Simulation summary

compound	symmetry	case	functional	remark	result	lab value
CeN	Fm-3m	-	SCAN	-	net magnetic moment μ 0.34 μB per atom	-
antifluorite SnMg2	-	-	BEEF-vdW	-	mean atomic volume 26.9 Å3/atom	volume 25.73 Å³/atom (diffraction)
ZnAs2	P21/c	-	r²SCAN+D4	-	mean atomic volume 22.9 Å3/atom	volume 23.29 Å³/atom (diffraction)
ZnAl2O4 spinel	Fd-3m	-	r²SCAN	the highest of several	LO phonon frequency at Γ 830 cm^-1	-
hexagonal NiS	-	-	PBE+D3	D3 may have made this false	K0 146 GPa	bulk modulus 156 GPa (NiAs type, isothermal, powder XRD)
ZnCaOS	P63mc	using the r²SCAN-relaxed structure	QSGW	-	calculated electronic band gap 5.30 eV	band gap 3.7 eV (experimental value quoted from Sambrook et al. 2007)
PbCsI2Br	Pnma	-	r²SCAN-L	-	mean atomic volume 45.7 Å3/atom	PbCsI2Br (P21/m): volume 48.16 Å³/atom (295 K, diffraction)
YB6	Pm-3m	-	BLYP	-	isotropic shear modulus 78.1 GPa; orientation-averaged Young's modulus 202 GPa; Poisson's ratio (polycrystalline average) 0.296; single-crystal elastic constant C11 437 GPa; single-crystal elastic constant C12 29.5 GPa; single-crystal elastic constant C13 29.5 GPa	Young's modulus 383 GPa
cubic Na2S	-	-	revPBE+D3	-	a-axis length 6.419 Å	a = 6.526 Å (antifluorite)
Lu5Ge3	P63/mcm	-	r²SCAN+rVV10	-	a-axis length 8.215 Å; c lattice constant 6.151 Å	a = 8.24, c = 6.17 Å (hexagonal)
Hf2InC MAX phase	P63/mmc	-	HSE	-	mean atomic volume 17.6 Å3/atom	-
SnMnPd2	Fm-3m	-	r²SCAN0	-	net magnetic moment μ 1.17 μB per atom	saturation moment per atom 1.06 μB (L2_1)
perovskite TiEuO3	Pm-3m	-	BLYP	-	isotropic shear modulus 94.4 GPa; orientation-averaged Young's modulus 238 GPa; Poisson's ratio (polycrystalline average) 0.262; single-crystal elastic constant C11 299 GPa; single-crystal elastic constant C12 100 GPa; single-crystal elastic constant C13 100 GPa	Young's modulus 280 GPa (from the resonant ultrasound elastic moduli of Li et al.), C11 307.2 GPa (cubic perovskite, single crystal, 288 K, resonant ultrasound spectroscopy), C12 107.1 GPa (at 288 K, by resonant ultrasound spectroscopy, on a single crystal)
antifluorite Na2Se	Fm-3m	-	r²SCAN	-	cohesive energy per atom 2.84 eV per atom	cohesive energy 2.72 eV per atom (heats of formation)
Heusler SnMnRh2	Fm-3m	-	PBE0	-	net magnetic moment μ 1.28 μB per atom	saturation moment per atom 0.775 μB (L2_1)
zinc blende CuBr	-	-	BLYP	-	νTO(Γ) 93.7 cm^-1	zone-centre TO phonon 133 cm⁻¹ (zincblende, single crystal, Raman scattering)
CrB-type NiPr	-	-	revTPSS	-	a-axis length 3.823 Å; lattice parameter b 10.589 Å; c lattice constant 4.243 Å	a = 3.831, b = 10.543, c = 4.369 Å (diffraction, on the paper's own axes)
diamond cubic Si	Fd-3m	-	vdW-DF-cx	-	a-axis length 5.448 Å	a = 5.431 Å (diamond cubic, 300 K)
AlNdO3 perovskite	R-3c	-	HSE	-	a-axis length 5.328 Å; c lattice constant 12.883 Å	a = 5.321, c = 12.916 Å (powder XRD)
AuLaSb2	P4/nmm	-	r²SCAN+rVV10, corrected for spin-orbit coupling	-	ΔEf -0.88 eV per atom	-
zinc blende HgSe	-	-	r²SCAN+rVV10	-	K0 53 GPa	bulk modulus 50 GPa (zincblende)
body-centered orthorhombic BeH2	-	-	AM05	-	isotropic shear modulus 26.5 GPa; orientation-averaged Young's modulus 57.8 GPa; Poisson's ratio (polycrystalline average) 0.0905; single-crystal elastic constant C11 44.7 GPa; single-crystal elastic constant C12 -0.5 GPa; single-crystal elastic constant C13 1.1 GPa	-
CeS	Fm-3m	-	vdW-DF2	in its own antiferromagnetic order	net magnetic moment μ 0.00 μB per atom	-
C15 GdFe2	Fd-3m	-	r²SCAN+rVV10	-	mean atomic volume 16.5 Å3/atom	-
scacchite (MnCl2)	R-3m	-	r²SCAN	-	cohesive energy per atom 3.55 eV per atom	cohesive energy 3.5 eV per atom (heats of formation)
rock-salt MgS	Fm-3m	-	BEEF-vdW	-	a-axis length 5.249 Å	a = 5.19 Å (cF8)
AuCu3-type Pd3Lu	-	-	vdW-DF-cx	-	mean atomic volume 16.3 Å3/atom	volume 16.43 Å³/atom (diffraction)
CsCl-type PtSc	-	-	revTPSS	-	ΔEf -1.16 eV per atom	formation enthalpy -209.6 kJ/mol
Cd2EuP2	P-3m1	-	BLYP	-	mean atomic volume 25.1 Å3/atom	-
LiIn	Fd-3m	-	vdW-DF3-opt2	-	speed of sound for longitudinal waves 3.09 km/s; transverse speed of sound 1.39 km/s; ΘD 145 K	-
FeCr2O4	Fd-3m	-	vdW-DF3-opt2	-	mean atomic volume 10.2 Å3/atom	volume 10.50 Å³/atom (diffraction)
Mo2BC	Cmcm	-	RPBE	-	K0 306 GPa	-